Computed values

formula, symmetry, case, functional, result, expt.
Al3Ga2N5, No. 166, "Si-on-Ga substitution (SiGa), 16.7% Si-doped", PBE+D3, calculated widest gap in the density of states around EF 2.186 eV; calculated gap between the highest occupied and lowest unoccupied levels 0.000 eV, "Al0.6Ga0.4N (alloy, wurtzite, P63mc): band gap = 4.72 eV (film, 295 K, optical transmission)"
SnSSe(110) surface, No. 74, slab thickness = 5.3 Å, PBEsol, E_vac − E_CBM 4.7 eV, -